Q: What does r2SCAN meta-GGA give for KNaBa2Br6 (R3)?
A: The static dielectric constant κ is 5.8.

Task: estimate the HSE06 hybrid DFT result for orthorhombic MgGeZn2S2O2 (Pmm2, orthorhombic).
Answer: V/N 18.7 Å³ per atom

Task: estimate the HSE06 hybrid DFT result for MnAu5 (Cmmm) (on the lattice of MnPd5).
Answer: net spin moment 0.77 μ_B/atom

Q: What does DFT (PBEsol) give for scheelite-type ZrGeO4 ((100) in-plane biaxial strain of -1.6%) (remark: without LO-TO splitting)?
A: The top zone-centre optical mode is 783 cm⁻¹.
In the lab, unstrained ZrGeO4 (I41/a) shows a highest zone-centre phonon of 802 cm⁻¹ (powder, Raman spectroscopy).